We ran GGA-PBEsol on the (1 0 0) face of CaMgGa$_3$ in I$\bar{4}$m2, no. 119 (6.3 Å thin film) (remark: doubtful: the cells may differ in a second way, such as a distortion that only some of them made, so their differences needn't come from the stated change) and found that its surface energy is 1.0 J/m². We ran HISS on the (1 1 0) face of TiTaNiAu in P4mm, no. 99 (6.7 Å thin film) (remark: doubtful: it includes the strain energy of another functional's geometry) and found that its surface energy is 2.3 J/m². We ran r²SCAN+SOC on the (1 0 0) face of TaMo in C2/m, no. 12 (15.9 Å thin film) (remark: doubtful) and found that its density of states within about 0.2 eV of the Fermi level is 0.654 states/eV per atom. We ran HSE on Bi replacing Si (Bi$_\text{Si}$) (next to 2 C) in SnSi$_4$C$_2$Ge$_3$ in Cm, no. 8 (1/12 substitution) (remark: doubtful: it includes the strain energy of another functional's geometry) and found that its substitution energy is 1.2 eV. We ran WC on the (0 0 1) face of Cu$_8$Sn in I4/mmm, no. 139 (5.6 Å thin film) and found that its density of states within about 0.2 eV of the Fermi level is 0.356 states/eV per atom. When a neutral vacancy on the Hg sublattice (V$_\text{Hg}$) (site 1 of 3) in CdHg$_6$ZnS$_8$ in P$\bar{4}$2m, no. 111 (32-atom cell, chemical potentials of the pure elements) is calculated with r²SCAN, the formation energy is 2.7 eV. We ran revTPSS on KRbAsOF$_5$ in Imm2, no. 44 (remark: doubtful: it includes the strain energy of another functional's geometry) and found that its energy of mixing from Rb2AsOF5 and K2AsOF5 in the I4mm structure is 2.576 meV/atom. When the (1 0 0) face of TiRuAgAl in I$\bar{4}$m2, no. 119 (5.6 Å thin film) is calculated with HSE (remark: doubtful: it includes the strain energy of another functional's geometry), the surface energy is 1.9 J/m². We ran HISS on the (100) surface of Ir4CuGa3 in I4/mmm (10.6 Å film) (remark: doubtful: it includes the strain energy of another functional's geometry) and found that its surface energy is 2.2 J/m². We ran vdW-DF-cx on Si substituting for Pb in PbO2 in Pnma (1 in 8) (remark: doubtful: it includes the strain energy of another functional's geometry) and found that its substitution energy is -3.9 eV. We ran r²SCAN on Cl substituting for Se in a sheet of HfSe2 (1 in 32) and found that its lattice constant a is 3.765 Å, its height between the outermost atoms is 3.187 Å, its mean distance from the doped site to its 3 nearest neighbours is 2.715 Å and its change in area per atom is -0.545 %. We ran r²SCAN on Sc$_3$NiC$_4$ in Immm, no. 71 and found that its lattice constant a is 3.444 Å, its lattice constant b is 4.354 Å, its lattice constant c is 11.85 Å, its density is 4.517 g/cm³, its mean distance to the nearest neighbour is 1.870 Å and its shortest distance between two atoms is 1.455 Å. In the lab, it shows a = 3.411, b = 4.391, c = 11.923 Å (single crystal, single-crystal X-ray diffraction, on the paper's own axes). We ran HSE on As replacing S (As$_\text{S}$) in Cu$_2$ZnSiS$_2$Te$_2$ in C2, no. 5 (1/8 substitution) and found that its calculated widest gap near the Fermi level is 1.101 eV and its calculated gap between filled and empty levels is 0.000 eV. When MgHg$_4$SeTe$_4$ in Imm2, no. 44 is calculated with M06-SX, the calculated widest gap near the Fermi level is 0.485 eV and the calculated gap between filled and empty levels is 0.485 eV. When the (001) surface of CaIn3Bi2 in C2/c (13.2 Å film) is calculated with GGA-PBEsol, the density of states within about 0.2 eV of the Fermi level is 0.439 states/eV per atom. When a neutral Zr vacancy in ZrPd4Zn5 in P4/mmm (40-atom cell, from the pure elements) is calculated with GGA-PBEsol (remark: doubtful), the formation energy is 2.3 eV. When the (1 1 1) face of Ba$_6$Sr$_2$Pd in Fm$\bar{3}$m, no. 225 (21.6 Å thin film) is calculated with HISS (remark: doubtful: it includes the strain energy of another functional's geometry), the surface energy is 0.3 J/m². We ran LDA on In replacing Si (In$_\text{Si}$) in Fe$_3$Si in P6$_3$/mmc, no. 194 (doped with 25% indium) and found that its density of states within about 0.4 eV of the Fermi level is 0.805 states/eV per atom, its spin polarisation near the Fermi level is -31.44 %, its net spin moment of the cell is 25.36 μB and its largest spin moment on one atom is 2.188 μB. We ran MS-PBEl on Mn$_2$Fe$_4$GeGa in Amm2, no. 38 and found that its density of states within about 0.4 eV of the Fermi level is 0.639 states/eV per atom, its spin polarisation near the Fermi level is 17.89 % and its largest spin moment on one atom is 2.470 μB. When a 2D slab of HBiSe$_2$O$_6$ in Cmc2$_1$, no. 36 (number of layers: 1) is calculated with rVV10, the cleavage energy is 0.2 J/m². When neutral C on the S site (C$_\text{S}$) in LiCNS in Pnma, no. 62 (32-site supercell) is calculated with HSE (remark: doubtful), the calculated widest gap near the Fermi level is 2.424 eV. We ran HSE12 on the (1 0 0) face of KLiZnTe$_2$ in C2/m, no. 12 (6.0 Å thin film) and found that its calculated band gap is 2.5 eV. We ran r²SCAN on Pb replacing Ta (Pb$_\text{Ta}$) (site 2 of 2) in SrTa$_4$O$_{11}$ in P6$_3$22, no. 182 (1/8 substitution) and found that its substitution energy is 9.8 eV. When Nb$_2$Co$_2$Cu in P4/mbm, no. 127 is calculated with GGA-PBEsol, the volume is 14 Å³ per atom. We ran SevenNet-l3i5 (machine-learned potential) on Co$_4$Fe$_3$Ni in P$\bar{6}$m2, no. 187 and found that its shear modulus (Hill average) is 67.88 GPa, its Young's modulus (Hill average) is 181.2 GPa, its elastic constant C11 is 280.6 GPa, its elastic constant C12 is 176.4 GPa, its elastic constant C13 is 108.8 GPa and its elastic constant C33 is 301.5 GPa. When Ga substituting for Si (site 4 of 6) in Si8CGe7 in Pmm2 (1 in 16) is calculated with r²SCAN, the substitution energy is 0.6 eV. When a 2D slab of Zr$_2$TiSn$_2$Se$_{10}$ in C2/m, no. 12 (2 layers thick) is calculated with rVV10, the cleavage energy is 0.4 J/m². We ran GGA-PBEsol on B$_4$P$_2$AsSb in R3m, no. 160 and found that its elastic constant C33 is 349.0 GPa, its elastic constant C44 is 112.0 GPa, its Poisson's ratio (Hill average) is 0.158, its Vickers hardness (empirical estimate) is 18.80 GPa, its longitudinal speed of sound in a polycrystal is 8.144 km/s and its transverse speed of sound in a polycrystal is 5.191 km/s. We ran LAK on ZrTiN$_2$ in P4mm, no. 99 and found that its density of states within about 0.4 eV of the Fermi level is 0.390 states/eV per atom. We ran GAM on a neutral Ga-on-Cr antisite in TaCrGaC in P-6m2 (32-atom cell, from the pure elements) (remark: doubtful: it includes the strain energy of another functional's geometry) and found that its formation energy is 1.9 eV. When FeIr$_3$ in Pm$\bar{3}$m, no. 221 is calculated with TM, the density of states within about 0.4 eV of the Fermi level is 1.084 states/eV per atom, the spin polarisation near the Fermi level is 26.45 % and the largest spin moment on one atom is 2.916 μB. We ran r²SCAN on the (1 0 0) face of La$_4$HfAs$_5$ in I4, no. 79 (9.4 Å thin film) and found that its surface energy is 0.9 J/m².